Task: estimate the DD-RSH-CAM result for NaCa$_{2}$CsCl$_{6}$ (R3) (using the NaSr$_{2}$CsCl$_{6}$ cell parameters).
Answer: calculated smallest direct gap 8.613 eV

Q: What does DFT (PBEsol) give for InGaAs$_{2}$ (Pmc2$_{1}$)?
A: The formation energy is -0.23 eV/atom.

Task: estimate the BEEF-vdW result for BaIn$_{2}$Te$_{4}$ (I422).
Answer: formation energy -0.79 eV/atom

Task: estimate the HSEsol+SOC result for YPb2 (Cmcm) (+1.5% biaxial strain in the (100) plane, other dimensions held).
Answer: calculated band gap 0.00 eV

Q: What does DFT (PBEsol) give for Al$_{3}$Pt (Pm-3m) (remark: without LO-TO splitting)?
A: The highest zone-center phonon frequency is 347 cm-1.

Q: What does r2SCAN+rVV10 give for Cs$_{2}$CrF$_{5}$ (P4/mmm)?
A: The formation energy is -3.19 eV/atom.

Q: What does rVV10 give for Si$_{2}$Se (P2$_{1}$/m)?
A: The lattice constant a is 3.946 Å, the lattice constant b is 3.667 Å, the lattice constant c is 9.862 Å, the density is 3.210 g/cm³, the mean distance to the nearest neighbour is 2.351 Å and the mean distance from Si to its 4 nearest neighbours is 2.363 Å.

Q: What does DFT (PBEsol) give for CsC4N3 (P-1)?
A: The bulk modulus is 9 GPa.

Q: What does SCAN+rVV10 give for InAlWO6 (P-31c)?
A: The hole mass (harmonic mean over directions) is 1.717 m_e.

Q: What does DFT (r2SCAN) give for SrBaTi2N4 (P4mm)?
A: The hole mass (harmonic mean over directions) is 0.941 m_e.

Q: What does DFT (LDA) give for HfNb$_{2}$C$_{2}$ (Immm)?
A: The volume is 13.4 Å³/atom.

Q: What does WC give for CuF3 (R-3c) (+2.4% biaxial strain in the (10-10) plane) (remark: without LO-TO splitting)?
A: The highest zone-center phonon frequency is 533 cm-1.

Task: estimate the PBEsol0 result for Ag$_{2}$GaInO$_{4}$ (P-3m1).
Answer: calculated band gap 2.37 eV

Q: What does DFT (PBEsol) give for PtCoO2 (R-3m)?
A: The phonon-limited resistivity at 300 K is 3.8 μΩ cm.
Measurements on PtCoO2 (R-3m) find a resistivity of 1.8 μΩ cm (delafossite 3R, single crystal, in the basal plane, 295 K, electrical transport).

Q: What does hybrid DFT (HSE06) give for ZnIn$_{2}$SSe$_{3}$ (P1)?
A: The lattice constant a is 5.714 Å, the lattice constant b is 5.715 Å, the lattice constant c is 7.020 Å, the density is 4.964 g/cm³, the mean distance to the nearest neighbour is 2.453 Å and the mean distance from In to its 4 nearest neighbours is 2.571 Å.

Q: What does hybrid DFT (HSE06) give for Ca3WO6 (P21/c) (+1.5% shear strain between [100] and [010])?
A: The calculated smallest direct gap is 4.904 eV.

Q: What does rVV10 give for Cu2SiO3 (Cmc21)?
A: The volume is 13.3 Å³/atom.

Q: What does rev-vdW-DF2 give for Ti$_{4}$AsSbBi$_{2}$ (P2/m)?
A: The density of states within about 0.2 eV of the Fermi level is 0.711 states/eV per atom.

Task: estimate the hybrid DFT (HSE06) result for TlCdInI$_{2}$Br$_{4}$ (C2).
Answer: calculated band gap 3.10 eV

Task: estimate the hybrid DFT (HSE06) result for SrPbCdO$_{2}$Br$_{2}$ (Cm).
Answer: calculated band gap 3.89 eV

Q: What does hybrid DFT (HSE06) give for Hf$_{2}$RuPd (Fm-3m)?
A: The elastic constant C44 is 68.52 GPa, the Poisson's ratio (Hill average) is 0.379, the longitudinal speed of sound in a polycrystal is 4.288 km/s, the transverse speed of sound in a polycrystal is 1.895 km/s and the elastic Debye temperature is 244.9 K.

Task: estimate the hybrid DFT (HSE06) result for Sr$_{2}$ScAuO$_{6}$ (Fm-3m).
Answer: calculated smallest direct gap 3.382 eV, shear modulus (Hill average) 91.83 GPa, Young's modulus (Hill average) 231.4 GPa, elastic constant C11 315.4 GPa, elastic constant C12 83.36 GPa and elastic constant C44 78.49 GPa

Task: estimate the DFT (PBEsol) result for MgGeAs$_{2}$ (magnesium germanium arsenide) (Pna2$_{1}$).
Answer: volume 24.7 Å³/atom

Task: estimate the hybrid DFT (HSE06) result for CsInH$_{4}$ (F-43m).
Answer: bulk modulus 7 GPa

Q: What does r2SCAN+rVV10 give for SnTe (tin telluride) (R-3m) (+1.5% equibiaxial strain in (0001), other strain components zero)?
A: The calculated band gap is 0.00 eV.
In the lab, unstrained SnTe (Fm-3m) shows a band gap of 0.18 eV.

Q: What does rVV10 give for MoWNb$_{2}$S$_{4}$Se$_{4}$ (Pmm2)?
A: The formation energy is -0.85 eV/atom.

Q: What does r2SCAN+rVV10 give for Mg$_{2}$Hg$_{2}$Zn$_{3}$Te$_{7}$ (R3m)?
A: The hole mass (harmonic mean over directions) is 0.219 m_e.

Task: estimate the SevenNet-0 (machine-learned potential) result for WNi$_{3}$Mg$_{2}$ (P4/mmm) (remark: doubtful: it relaxed to a cell whose proportions differ from the given one's by over 8%).
Answer: formation energy -0.12 eV/atom

Q: What does DFT (r2SCAN) give for Zr4GeSi (I422)?
A: The formation energy is -0.82 eV/atom.

Q: What does MS-PBEl give for pyrite platinum pernitride?
A: The formation energy is 0.57 eV/atom.

Task: estimate the DFT (PBEsol) result for Te (tellurium) (Pm-3m) (pressurized to 3 GPa).
Answer: lattice constant a 3.105 Å, density 7.080 g/cm³, mean distance to the nearest neighbour 3.105 Å, shortest distance from Te to its first shell of neighbours 3.105 Å, longest distance from Te to its first shell of neighbours 3.105 Å and change in volume -4.457 %
Experiment gives Te (hcp) at ambient pressure a density of 6240 kg/m³, or 6.24 g/cm³.

Q: What does AM05 give for TiWPtAl$_{3}$ (Amm2)?
A: The density of states within about 0.2 eV of the Fermi level is 0.372 states/eV per atom.